First-principles data

formula & space group & case & functional & result & experiment \\
\hline
O$_{5}$Pb$_{3}$Zr & I4/mcm & - & PBEsol & lattice parameter a 6.929 Å; c 12.01 Å; ρ 9.136 g/cc; mean NN distance 2.194 Å; shortest bond length from Zr to its first coordination sphere 1.951 Å; longest Zr–X distance (X = first-shell neighbor) 1.951 Å & - \\
KNaO & F$\bar{4}$3m & at 15 GPa & PBE & lattice parameter a 5.609 Å; ρ 2.940 g/cc; mean NN distance 2.429 Å; shortest bond length from Na to its first coordination sphere 2.429 Å; longest Na–X distance (X = first-shell neighbor) 2.429 Å; ΔV/V -22.50 % & - \\
Al$_{2}$GaInN$_{4}$ & P3m1 & - & PBE & lattice parameter a 3.251 Å; c 10.66 Å; ρ 5.010 g/cc; mean NN distance 1.942 Å & - \\
HfSi$_{4}$Ti$_{2}$W & Pm & - & PBEsol & lattice parameter a 4.993 Å; lattice parameter b 3.704 Å; c 6.437 Å; ρ 7.959 g/cc; mean NN distance 2.484 Å; interaxial angle β in the conventional cell 91.20 degrees & - \\
HfSe$_{4}$Sn & - & 2D slab & LDA & lattice parameter a 3.666 Å; lattice parameter b 6.616 Å; mean NN distance 2.654 Å; thickness t measured between outermost atomic centres 3.160 Å & - \\
Br$_{3}$CrIn & P2$_{1}$/c & -0.5% biaxial strain in the (001) plane & rev-vdW-DF2 & lattice parameter a 4.103 Å; lattice parameter b 14.72 Å; c 9.338 Å; ρ 4.801 g/cc; mean NN distance 2.662 Å; shortest bond length from Cr to its first coordination sphere 2.505 Å & - \\
silver arsenide & Pmm2 & +2% biaxial strain in the (001) plane & r2SCAN & lattice parameter a 3.048 Å; lattice parameter b 4.787 Å; c 4.969 Å; ρ 9.130 g/cc; mean NN distance 2.894 Å; shortest bond length from As to its first coordination sphere 2.888 Å & - \\
CGeSi$_{2}$ & P$\bar{4}$m2 & -1% biaxial strain in the (001) plane & PBE & lattice parameter a 3.416 Å; c 5.169 Å; ρ 3.876 g/cc; mean NN distance 2.068 Å; shortest bond length from C to its first coordination sphere 1.982 Å; longest C–X distance (X = first-shell neighbor) 1.982 Å & - \\
In3Ga2AlP6 & P3m1 & +2.4% biaxial strain in the (0001) plane & PBEsol & lattice parameter a 4.100 Å; c 19.42 Å; ρ 4.093 g/cc; mean NN distance 2.431 Å; shortest bond length from Ga to its first coordination sphere 2.351 Å; longest Ga–X distance (X = first-shell neighbor) 2.467 Å & - \\
SnTeO4 & Cmmm & at 15 GPa & PBEsol & lattice parameter a 6.745 Å; lattice parameter b 6.760 Å; c 3.259 Å; ρ 6.934 g/cc; mean NN distance 2.042 Å; shortest bond length from Te to its first coordination sphere 2.108 Å & - \\
GeSSe & - & 2D slab & PBEsol & lattice parameter a 3.483 Å; mean NN distance 2.464 Å; thickness t measured between outermost atomic centres 2.893 Å; shortest bond length from S to its first coordination sphere 2.435 Å; longest S–X distance (X = first-shell neighbor) 2.435 Å & - \\
Sn4Pb4C5Ge3 & P3m1 & - & rev-vdW-DF2 & lattice parameter a 3.596 Å; c 31.18 Å; ρ 7.519 g/cc; mean NN distance 2.436 Å & - \\
RuVO4 & P21/c & +1% biaxial strain in the (001) plane & PBEsol & lattice parameter a 4.833 Å; lattice parameter b 4.816 Å; c 4.735 Å; ρ 6.510 g/cc; mean NN distance 1.935 Å; shortest bond length from Ru to its first coordination sphere 1.980 Å & - \\
NiV2O6 & P-1 & -1% uniaxial strain along [001] & PBEsol & lattice parameter a 4.755 Å; lattice parameter b 7.074 Å; c 8.600 Å; ρ 4.535 g/cc; mean NN distance 1.727 Å; shortest bond length from V to its first coordination sphere 1.627 Å & NiV2O6 (P-1): a = 4.791, b = 7.13, c = 8.825 Å (powder X-ray diffraction, on the paper's own axes) \\
BaMn$_{2}$O$_{7}$Sb$_{2}$ & C2 & - & PBE+U & lattice parameter a 10.59 Å; lattice parameter b 4.961 Å; c 8.617 Å; interaxial angle β in the conventional cell 113.7 degrees & - \\
BrC$_{2}$IY$_{2}$ & - & 2D slab, +1.5% uniaxial strain in its plane, at right angles to a shortest lattice vector & PBE & lattice parameter a 3.841 Å; lattice parameter b 7.280 Å; mean NN distance 2.223 Å; thickness t measured between outermost atomic centres 6.757 Å; shortest bond length from Br to its first coordination sphere 2.903 Å; longest Br–X distance (X = first-shell neighbor) 3.117 Å & - \\